Calculated properties

Compound & Space group & Method & Formation energy [eV/atom] & lab value \\
\hline
Zr6TaIn3C6Bi2 & P2/m & r2SCAN+rVV10 & -0.73 & - \\
Ti3Pt2C2 & P2/m & r²SCAN & -0.84 & - \\
Na2NiGa6Al20O41 & C2/m & r²SCAN & -2.91 & - \\
Mg2CrVN4 & P2/m & r²SCAN & -1.06 & - \\
Lu2HfO4Se & R-3m & r²SCAN & -3.46 & - \\
ReO3-type aluminum fluoride & - & r²SCAN & -3.86 & AlF3 (R-3c): formation enthalpy -1511 kJ/mol (298.15 K, evaluated thermochemical table) \\
LiWIn26P26 & Cm & r²SCAN & -0.27 & - \\
Cs2ThRu4Si2P2 & I4/mmm & r2SCAN+rVV10 & -0.80 & - \\
Ba8Ag2As2Se3S & P-4m2 & r²SCAN & -1.57 & - \\
Na2VCl6 & R-3 & r2SCAN+rVV10 & -1.75 & - \\
thallium dichromate & R3m & r²SCAN & -1.49 & - \\
Ba7Ca8Ni(O2)16 & P1 & r²SCAN & -1.95 & - \\
HfZr2Au2N2 & R-3m & r²SCAN & -1.22 & - \\
In7AlAs8 & C2 & r2SCAN+rVV10 & -0.39 & - \\
Fe6GaSb3 & R3m & r²SCAN & 0.06 & - \\
CoRhGa2 & P4/mmm & r²SCAN & -0.46 & - \\
K2Zn13Te14 & P4_2/nmc & r2SCAN+rVV10 & -0.59 & - \\
La3Te3S & R3c & r2SCAN+rVV10 & -1.98 & - \\
KNaTiO2(O2) & Cc & HSE06 & -2.10 & - \\
Sc6IrO12 & R-3 & r²SCAN & -3.19 & - \\
Sn3O2F2 & Pnma & r2SCAN+rVV10 & -1.85 & - \\
Na2TlSb & Fm-3m & r2SCAN+rVV10 & -0.42 & - \\
MnTa3N4 & Cmcm & r2SCAN+rVV10 & -1.20 & - \\
Bi2CrO4(SeO4)2 & C2/c & r2SCAN+rVV10 & -1.17 & - \\
Mn6B5C & Amm2 & r²SCAN & -0.33 & - \\
LaSb3S6 & Pc & r2SCAN+D4 & -0.83 & - \\
Ni2MoO6 & P-31m & r2SCAN+U & -1.32 & - \\
Al3VO6 & R3 & SCAN & -3.16 & - \\
barium aluminum niobate & P6_3/mmc & r²SCAN & -3.21 & - \\
WRu2Ir & Cmcm & r²SCAN & -0.24 & - \\
KSi2As2 & Immm & r2SCAN+rVV10 & -0.37 & - \\
Ce7Cu2O16 & Fddd & r2SCAN+U & -3.28 & - \\